DFT results

Q: What does GGA-PBE give for delta-MoN in P6_3mc, No. 186 (+2% (0001) biaxial strain)?
A: The volume is 10.4 Å³ per atom.
In the lab, unstrained MoN (P63mc) shows a volume of 10.01 Å³/atom (diffraction).

Task: estimate the GGA-PBEsol result for AgMo3 in P4/mmm (remark: without LO-TO splitting).
Answer: top optical phonon 258 cm⁻¹